Sc2CaS4 (Fd-3m) by PBE -> electron effective mass 0.65 electron masses
Pb4SSe3 (Pmm2), started as Pmm2 by r²SCAN+rVV10 (remark: doubtful) -> electron effective mass 0.16 electron masses
SnPt2S6 (P-3m1) by r²SCAN+rVV10 -> electron effective mass 0.57 electron masses
scandium niobate (Cmmm), using the YNbO4 cell parameters by mBJ -> electron effective mass 1.05 electron masses
SnHf3O8 (C2/m) by PBE -> electron effective mass 0.48 electron masses
In3Al3P2As4 (Cm), (010) plane strained biaxially by +1.6%, remaining dimensions unchanged by PBEsol+D3 -> electron effective mass 0.07 electron masses
Ca3ZnF8 (Cmmm), -3.6% biaxial strain in the (100) plane by PBE -> electron effective mass 0.61 electron masses
zinc-blende CdTe (F-43m) by GLLB-SC -> electron effective mass 0.09 electron masses; vs lab value: electron mass = 0.096 m_e
NaY2FeO6 (R-3) by PBEsol -> electron effective mass 1.51 electron masses
MgCd2ZnTe4 (Cm), sheared by +3% between the [100] and [010] axes by GLLB-SC -> electron effective mass 0.12 electron masses
hexagonal boron nitride by r2SCAN -> electron effective mass 0.55 electron masses
BaSi6N8 (Imm2), +1% biaxial strain in the (100) plane, other dimensions held by PBE -> electron effective mass 0.97 electron masses
Cd3ZnTe2Se2 (Pm), (001) plane strained biaxially by -1.5% by PBEsol -> electron effective mass 0.06 electron masses
IGZO (R3m), uniaxial strain ε = -2.4% along [0001] by BLYP -> electron effective mass 0.17 electron masses; vs lab value: unstrained InGaZnO4 (amorphous): electron mass = 0.34 m_e
w-aluminum nitride, uniaxial strain ε = +1% along [11-20] by PBE -> electron effective mass 0.30 electron masses
Bi2SbAsSe3Te3, free-standing 2D crystal by PBEsol -> electron effective mass 0.10 electron masses
GeSi2 (C2/m), uniaxial strain ε = -1.5% along [100] by r2SCAN (remark: doubtful) -> electron effective mass 0.29 electron masses
HfGeO4 (I41md) by PBE -> electron effective mass 0.33 electron masses
Sn2GeSi3N8 (Pm), uniaxial strain ε = -2.4% along [001] by PBE -> electron effective mass 0.33 electron masses
Ga2Al3BN6 (P3m1) by optB88-vdW -> electron effective mass 0.30 electron masses
Ga4TeSe2S (P3m1), uniaxially strained by +1% along [11-20], zero transverse strain by PBE+D3(BJ) -> electron effective mass 0.11 electron masses
HfGe2SiO8 (P3), (0001) plane strained biaxially by +1.2% by PBE -> electron effective mass 0.72 electron masses
ZrTiI8 (P2) by PBE (remark: doubtful) -> electron effective mass 2.63 electron masses
Al8Se7S (Pm) by LDA (remark: doubtful) -> electron effective mass 0.40 electron masses